Simulation summary

When La4Bi3Te (P2/c) (+1% biaxial strain in the (100) plane, other dimensions held) is calculated with DFT-HSE06, the D(E) averaged from about 0.4 eV below to about 0.4 eV above E_F is 0.280 states/eV per atom, the strain energy is 2.636 meV/atom and the average in-plane stress (tensile positive) is 1.153 GPa. We ran DFT-PBEsol on Pd2As (No. 36) (-3.6% (001) biaxial strain) and found that its D(E) averaged from about 0.4 eV below to about 0.4 eV above E_F is 0.368 states/eV per atom, its strain energy is 22.17 meV/atom and its average in-plane stress (tensile positive) is -6.540 GPa. When Cu4Sn2SeSTe4 (No. 8) is calculated with DFT-PBEsol, the D(E) averaged from about 0.4 eV below to about 0.4 eV above E_F is 0.262 states/eV per atom. We ran HSE12s on MnRu2Ga (R-3m) (+1.5% biaxial strain in the (10-10) plane, other dimensions held) and found that its D(E) averaged from about 0.4 eV below to about 0.4 eV above E_F is 0.453 states/eV per atom and its maximum local spin moment is 4.138 Bohr magnetons. When Zr2TeSe (No. 2) is calculated with N12, the D(E) averaged from about 0.4 eV below to about 0.4 eV above E_F is 0.539 states/eV per atom. Experiment gives CoF2 (P42/mnm) an ordered moment of 2.57 μB (for Co, at a low temperature). We ran DFT (LDA) on PdF2-type cobalt(II) fluoride (↑↑↓↓) and found that its D(E) averaged from about 0.4 eV below to about 0.4 eV above E_F is 1.323 states/eV per atom, its maximum local spin moment is 2.465 Bohr magnetons and its energy relative to the state initialized with parallel spins is 48.12 meV per Co atom. When HfZr2Pt4Ge4 (No. 71) (at a pressure of 8 GPa) is calculated with MVS (remark: doubtful: the average over energy may be far from the value at the Fermi level itself, and can even change the other way), the D(E) averaged from about 0.4 eV below to about 0.4 eV above E_F is 0.293 states/eV per atom. We ran DFT (LDA) on SnPt4Se10 (No. 12) (at a pressure of 3 GPa) and found that its D(E) averaged from about 0.4 eV below to about 0.4 eV above E_F is 0.222 states/eV per atom. We ran LAK on TaWS3Se (No. 156) and found that its D(E) averaged from about 0.4 eV below to about 0.4 eV above E_F is 0.325 states/eV per atom. When C2H6Cu (No. 14) is calculated with DFT-r2SCAN, the D(E) averaged from about 0.4 eV below to about 0.4 eV above E_F is 0.086 states/eV per atom. We ran DFT-PBEsol on Pt6HfGe4 (No. 187) and found that its D(E) averaged from about 0.4 eV below to about 0.4 eV above E_F is 0.337 states/eV per atom, its Hill shear modulus is 35.10 GPa, its Young's modulus E in the Hill approximation is 98.77 GPa, its elastic stiffness c11 is 211.6 GPa, its elastic stiffness c12 is 135.0 GPa and its elastic stiffness c13 is 176.8 GPa. When Ta11W (No. 65) (+4.5% equibiaxial strain in (001), other strain components zero) is calculated with DFT-r2SCAN, the D(E) averaged from about 0.4 eV below to about 0.4 eV above E_F is 1.284 states/eV per atom, the strain energy is 93.75 meV/atom and the average in-plane stress (tensile positive) is 17.05 GPa. We ran DFT-PBEsol on FeCu4CoAl6 (No. 38) and found that its D(E) averaged from about 0.4 eV below to about 0.4 eV above E_F is 0.425 states/eV per atom. We ran TM on CsUZrTe5 (No. 51) (shear strain of +1.5% between the [001] and [010] directions) and found that its D(E) averaged from about 0.4 eV below to about 0.4 eV above E_F is 0.578 states/eV per atom, its spin polarisation in the vicinity of the Fermi level is 51.38 % and its maximum local spin moment is 2.013 Bohr magnetons. We ran DFT-PBEsol on Ge5Si7C4 (Pm) and found that its D(E) averaged from about 0.4 eV below to about 0.4 eV above E_F is 0.115 states/eV per atom. We ran mBEEF on Ti4CoNi3Si4 (No. 6) (ε_[010] = -4.5%, uniaxial) and found that its D(E) averaged from about 0.4 eV below to about 0.4 eV above E_F is 0.555 states/eV per atom. When CaPdSi (No. 14) is calculated with DFT-HSE06, the D(E) averaged from about 0.4 eV below to about 0.4 eV above E_F is 0.300 states/eV per atom. When Mo4GaTe4Se4 (No. 216) (-1.5% (001) biaxial strain) is calculated with DFT-PBEsol, the D(E) averaged from about 0.4 eV below to about 0.4 eV above E_F is 0.604 states/eV per atom, the strain energy is 3.661 meV/atom and the average in-plane stress (tensile positive) is -1.812 GPa. When LiNbIrAl (No. 111) (+1.6% equibiaxial strain in (100), other strain components zero) is calculated with DFT-r2SCAN, the D(E) averaged from about 0.4 eV below to about 0.4 eV above E_F is 0.200 states/eV per atom, the strain energy is 8.532 meV/atom and the average in-plane stress (tensile positive) is 5.596 GPa. When PtBiS (P213) is calculated with DFT-HSE06, the D(E) averaged from about 0.4 eV below to about 0.4 eV above E_F is 0.358 states/eV per atom, the Hill shear modulus is 37.52 GPa, the Young's modulus E in the Hill approximation is 100.9 GPa, the elastic stiffness c11 is 168.8 GPa, the elastic stiffness c12 is 77.29 GPa and the elastic stiffness c44 is 32.86 GPa. When Co8Fe4GaSi3 (Pm-3m) is calculated with DFT-PBEsol, the D(E) averaged from about 0.4 eV below to about 0.4 eV above E_F is 1.057 states/eV per atom, the spin polarisation in the vicinity of the Fermi level is -65.75 % and the maximum local spin moment is 2.716 Bohr magnetons. When W2FePt9 (P4/mmm) is calculated with DFT (LDA), the D(E) averaged from about 0.4 eV below to about 0.4 eV above E_F is 1.125 states/eV per atom, the spin polarisation in the vicinity of the Fermi level is -32.18 % and the maximum local spin moment is 3.107 Bohr magnetons. We ran DFT-PBEsol on Ta4V2FeRu (No. 123) and found that its D(E) averaged from about 0.4 eV below to about 0.4 eV above E_F is 0.714 states/eV per atom, its spin polarisation in the vicinity of the Fermi level is 5.11 % and its maximum local spin moment is 0.573 Bohr magnetons. We ran GFN1-xTB (tight binding) on Nb2MoReSe8 (P3m1) (remark: doubtful: it relaxed to a cell whose proportions differ from the given one's by over 8%) and found that its D(E) averaged from about 0.4 eV below to about 0.4 eV above E_F is 0.734 states/eV per atom.